Computed values

LiBaF$_{3}$ (space group Pm$\bar{3}$m, No. 221) was studied in LDA, where its lattice parameter a equals 3.888 Å. In experiments on it, a = 3.995 Å.

Within vdW-DF2, BiPS$_{4}$ (space group Ibca, No. 73) is found to have a volume of 26.9 Å³/atom. Experiment gives it a volume of 24.13 Å³/atom (diffraction).

Within BLYP, scheelite-type NaIO$_{4}$ is found to have a high-frequency relative permittivity of 3.03.

hexagonal VB$_{2}$ was studied in B3LYP, where its volume equals 7.8 Å³/atom. In the lab, it shows a volume of 7.82 Å³/atom (diffraction).